Computed values

MnAl (manganese aluminum) in Pm-3m, no. 221, +1.6% biaxial strain parallel to (001)
functional: LDA (VWN)
magnetization M: 0.90 μB/atom

Hf2S3Te in P3m1, on the lattice of Pt2S3Te
functional: HSE06+D3(BJ)
remark: doubtful: it relaxed to a cell whose proportions differ from the given one's by over 8%
calculated E_gap: 0.00 eV

hcp cobalt, [1-100] axis strained by -2.4%, remaining dimensions unchanged
functional: HISS
calculated E_gap: 0.00 eV
measured: unstrained Co (P63/mmc): band gap = 0 eV (a metal, no gap)

Hf-Fe-Al compound HfFeAl5 in P4/mmm, no. 123, 2.5 GPa
functional: DFT (PBEsol)
N(E) within ~0.2 eV of EF: 0.383 states/eV per atom

CaMgSb in I4/mmm
functional: r2SCAN meta-GGA
N(E) within ~0.2 eV of EF: 0.206 states/eV per atom

NiAs-type BaO in P63/mmc, at 8 GPa
functional: GLLB-SC
remark: doubtful
hole eff. mass (directional harmonic avg.): 0.975 mₑ

Al4As5BiIn2 in P3m1, no. 156
functional: DFT (PBEsol)
enthalpy of formation: -0.22 eV atom⁻¹

alpha-molybdenum(VI) oxide, -0.8% biaxial strain parallel to (100)
functional: r2SCAN+rVV10
strain energy per atom: 1.278 meV atom⁻¹
mean in-plane normal stress in the tension-positive convention: -2.072 GPa

manganese rhodium antimonide Mn2Rh3Sb in P-3m1, no. 164, +1.5% biaxial strain parallel to (0001)
functional: DFT (PBEsol)
mean in-plane normal stress in the tension-positive convention: 5.156 GPa

chromium molybdenum oxide CrMo2O8 in P-3m1, no. 164
functional: r2SCAN+rVV10
V/N: 14.1 Å³ per atom

GaIn5P3Sb3 in P3m1, no. 156
functional: r2SCAN meta-GGA
V/N: 29.4 Å³ per atom

GePb3 in Pmmn
functional: HSE03
calculated E_gap: 0.00 eV